Formula; Space group; System; Method; Remark; Result; experiment
C12H8Br2AuN4; P-1, no. 2; -; GGA-PBEsol; doubtful: the average over energy may be far from the value at the Fermi level itself, and can even change the other way; density of states within about 0.4 eV of the Fermi level 0.107 states/eV per atom; -
Ti5Ni3; P4/mmm, no. 123; +1.2% biaxial strain parallel to (001); r²SCAN; -; volume 14.3 Å³ per atom; -
ScCsMo2O8; P-3m1, no. 164; -; GGA-PBEsol; doubtful; hole mass (harmonic mean over directions) 3.505 m_e; -
Pd2PtZn2O8; C2/m, no. 12; -; r²SCAN; -; volume 11.4 Å³ per atom; -
cesium hexafluorostannate(IV) (Cs2SnF6); Fm-3m, no. 225; -; GGA-PBEsol; -; volume 21.3 Å³ per atom; -
Cd2Zn3S2Te3; R3m, no. 160; -2% biaxial strain parallel to (0001); r²SCAN; -; "energy relative to the unstrained cell 7.320 meV/atom; mean in-plane stress, positive in tension -2.069 GPa"; -
Ag2SnS2Te; Cmc21; -; GGA-PBEsol; -; volume 26.2 Å³ per atom; -
ZrTi3O8; Pm, no. 6; under uniaxial strain of +1.2% in the [010] direction; rigid-ion Morse (force field); -; volume 12.0 Å³ per atom; -
NaPdAu3C6N6; P312, no. 149; at 8 GPa; r²SCAN; doubtful: the average over energy may be far from the value at the Fermi level itself, and can even change the other way; density of states within about 0.4 eV of the Fermi level 0.333 states/eV per atom; -
YAlB2O6; R-3, no. 148; -; r²SCAN; -; "shear modulus (Hill average) 87.89 GPa; Young's modulus (Hill average) 227.3 GPa; elastic constant C11 387.4 GPa; elastic constant C12 131.2 GPa; elastic constant C13 110.3 GPa"; -
Au2CuIn; I4/mmm, no. 139; -; r2SCAN-L; doubtful: it includes the strain energy of another functional's geometry; formation energy -0.06 eV per atom; -
Nb4CrMoB4; P4/m; on the lattice of Nb4CrCuB4; GGA-PBEsol; -; "elastic constant C33 528.5 GPa; elastic constant C44 234.4 GPa; Poisson's ratio (Hill average) 0.223; longitudinal speed of sound in a polycrystal 8.510 km/s; transverse speed of sound in a polycrystal 5.083 km/s; elastic Debye temperature 747.8 K"; -
MgHgS2; P2_1/m, no. 11; -; rev-vdW-DF2; -; formation energy -0.77 eV per atom; -
C2P2Te3; Pnma; -; LDA; -; calculated band gap 0.33 eV; -
Mg2InSbO6; R3, no. 146; under uniaxial strain of +1% in the [0001] direction; r²SCAN; -; calculated smallest direct gap 3.092 eV; -
cubic calcium ruthenium trioxide; Pm-3m, no. 221; -; r²SCAN; -; formation energy -1.93 eV per atom; -
HfTi2Te6; P-31m, no. 162; +1.2% biaxial strain parallel to (0001); r2SCAN+D3(BJ); -; calculated band gap 0.00 eV; -
perfluoromethane phase II; -; +1.5% biaxial strain parallel to (001); MACE-MPA-0+D3(BJ) (machine-learned potential); -; volume 15.3 Å³ per atom; unstrained CF4 (C2/c): volume = 13.32 Å³/atom (diffraction)
neptunium monosulfide (NpS); Pm-3m, no. 221; -; PBEsol+D3(BJ); -; bulk modulus 122 GPa; -
H3PO4; Cm; at 4 GPa; rev-vdW-DF2; -; volume 7.9 Å³ per atom; H3PO4 (P212121) at ambient pressure: volume = 8.47 Å³/atom (295 K, diffraction)
MnRu2Co; I4/mmm; -; GGA-PBEsol; "not the ground state; without LO-TO splitting"; highest zone-center phonon frequency 259 cm⁻¹; -
Rb2UBr6; Fm-3m; +4.5% biaxial strain in the (001) plane, other dimensions held; GGA-PBEsol; -; "mean distance to the nearest neighbour 3.014 Å; shortest distance from Rb to its first shell of neighbours 3.923 Å; longest distance from Rb to its first shell of neighbours 4.008 Å"; -
copper dibromide (CuBr2); C2/m, no. 12; -; GFN1-xTB (tight binding); doubtful: it relaxed to a cell whose proportions differ from the given one's by over 8%; calculated band gap 0.00 eV; -
Mg3SnSi2O8; C2/m, no. 12; -2% biaxial strain parallel to (100); r²SCAN; -; "hole mass (harmonic mean over directions) 2.488 m_e; energy relative to the unstrained cell 6.298 meV/atom; mean in-plane stress, positive in tension -3.986 GPa"; -